DFT results

| formula | space group | system | theory | remark | result | experimental value |
|---|---|---|---|---|---|---|
| α-calcium fluoride | - | - | r²SCAN | - | volume 13.4 Å³ per atom | volume = 13.59 Å³/atom (diffraction) |
| HfSnPt2S8 | C2/m, no. 12 | - | PBE+D3(BJ) | doubtful | electron effective mass 0.39 electron masses | - |
| Ta3NbO10 | Pm | neutral O vacancy (site 3 of 10), 28-atom cell | DFT-LDA | - | mean outward shift of the defect site's first shell of neighbours 0.009 Å; largest shift of a host atom 0.319 Å | - |
| FeCoB2 | Pmc21 | - | SevenNet-l3i5 (machine-learned potential) | - | volume 7.9 Å³ per atom | - |
| SnSiGeO6 | P1, no. 1 | neutral oxygen vacancy (site 6 of 6), 27-atom host supercell, chemical potentials taken from the elemental phases | TPSS | doubtful: it includes the strain energy of another functional's geometry | formation energy 3.44 eV | - |
| Al2SeS | P6_3mc, no. 186 | freestanding sheet, layer count 3 | PBE+D3(BJ) | doubtful | ionization energy 5.71 eV | - |
| GeSi2N4 | R3m, no. 160 | - | PET-OMAD-S (machine-learned potential) | - | formation energy -0.83 eV per atom | - |
| ZrO2 (zirconia) | - | thin (100)-oriented layer, ≈8 Å thick, O → Se substitution at the outermost O sites | HSE06@PBE | - | calculated smallest direct gap 3.343 eV | - |
| nantokite (copper(I) chloride) | - | (110) slab, 5.6-Å-thick slab | GGA-PBEsol | - | electron affinity 3.92 eV | - |
| GeSi5N8 | R-3m, no. 166 | neutral nitrogen vacancy (next to 4 Si), 28-atom host supercell, chemical potentials taken from the elemental phases | GGA-PBEsol | doubtful: it includes the strain energy of another functional's geometry | formation energy 5.24 eV | - |
| Li4BaN2(110) | I4_1/amd, no. 141 | 4.1-Å-thick slab | GGA-PBEsol | - | calculated band gap 0.00 eV | - |
| HgZnSeTe(11-20) | P3m1, no. 156 | 8.6-Å-thick slab | PBE+D3 | doubtful: it includes the strain energy of another functional's geometry | surface energy 0.35 J/m² | - |
| SnPtSSe3 | P3m1 | neutral Sn vacancy, 24-atom cell, from the pure elements | PBE+D3(BJ) | - | formation energy 3.92 eV | - |
| BaHCl (barium hydride chloride) | - | thin (100)-oriented layer, ≈9 Å thick, Ba → Ca substitution at the outermost Ba sites | PBE0@PBE | - | calculated band gap 5.91 eV | - |
| ilmenite-type magnesium titanate(0001) | - | 9.2-Å-thick slab | GGA-PBEsol | - | ionization energy 5.98 eV | - |
| CoCu | C2/m | (100) surface, 4.0 Å film | GGA-PBEsol | - | surface energy 2.02 J/m² | - |
| Li4Ga2AlInO8 | C2, no. 5 | - | PBE+D3(BJ) | - | calculated band gap 2.81 eV | - |
| ZrCoBi | F-43m, no. 216 | iron-for-cobalt substitution, 12.5% Fe doping | GGA-PBEsol | - | net spin moment of the cell 0.995 μB; largest spin moment on one atom 0.846 μB | - |
| Ga3P2As(11-20) | P3m1, no. 156 | 7.8-Å-thick slab | DFT-LDA | - | ionization energy 5.34 eV | - |
| Sn2SSe | Amm2, no. 38 | - | rev-vdW-DF2 | doubtful: the k-points may have missed a band edge, or a crossing of bands | hole mass (harmonic mean over directions) 0.121 m_e | - |
| anatase HfO2 | I41/amd | (100) surface, 8.0 Å film | GGA-PBE | - | electron affinity 2.49 eV | HfO2 (phase not stated): electron affinity = 2.5 eV |
| Hf2ZrC3 | Immm | - | GGA-PBE | - | lattice constant a 3.300 Å; lattice constant b 4.668 Å; lattice constant c 9.903 Å | - |
| Mg2SnGeO6 | R3, no. 146 | antimony-for-magnesium substitution (site 2 of 2), 1 of 8 replaced | optB88-vdW | doubtful: the cell isn't fully relaxed | calculated widest gap near the Fermi level 1.729 eV; calculated gap between filled and empty levels 0.000 eV | - |
| SnGeO4 | Cmmm | neutral O vacancy (next to 1 Ge and 2 Sn), 24-atom cell, from the pure elements | MACE-MPA-0 (machine-learned potential) | - | formation energy 4.08 eV | - |